A neutral Al interstitial in In3AlP2As2 (P3m1) (32-atom cell) was studied in DFT (r2SCAN) (remark: doubtful: the moment doesn't fit the electron count, so bands are partly filled on this k-mesh), where its total magnetic moment per cell equals 0.561 Bohr magnetons and its maximum local spin moment equals 0.054 Bohr magnetons.
The Sb_Te defect (site 3 of 3) in monoclinic Pb2SeTe (Pm, #6) (1 in 6) was studied in DFT (r2SCAN), where its substitution energy equals 1.37 eV.
The H_O defect (site 1 of 4) in orthorhombic La3GaO6 (Cmc21, #36) (1 in 24) was studied in DD-r²SCANH, where its computed largest energy gap near the Fermi level equals 3.301 eV, its computed energy gap between occupied and unoccupied states equals 2.243 eV, its total magnetic moment per cell equals 1 Bohr magnetons and its maximum local spin moment equals 0.106 Bohr magnetons.
Within DD-r²SCANH, the Hf_Cu defect in chalcopyrite-type CuPN2 (1 in 10) (remark: doubtful: the run may have ended in a false, metastable or unconverged electronic or spin state) is found to have a computed largest energy gap near the Fermi level of 1.823 eV, a computed energy gap between occupied and unoccupied states of 0.000 eV, a total magnetic moment per cell of 3 Bohr magnetons and a maximum local spin moment of 0.688 Bohr magnetons.
In the lab, BaZnOS (Cmcm) shows a band gap of 3.9 eV (powder, diffuse reflectance). Within hybrid DFT (HSE06), orthorhombic BaZnOS (Pca21, #29) is found to have a computed bandgap energy of 3.06 eV.
tetragonal Sc5IrZn4 (P4/mmm, #123) was studied in r²SCAN+rVV10, where its mean atomic volume equals 17.9 A^3/atom.
Within TPSS, monoclinic GeSb2SeTe3 (Pm, #6) (remark: doubtful: the gap is so narrow that the bands may be inverted) is found to have a mh* (harmonic average over directions) of 0.152 mₑ.
Mg3Zr3Sc (Cmcm) was studied in PET-MAD-S 1.6 (machine-learned potential), where its E_form equals -0.01 eV per atom.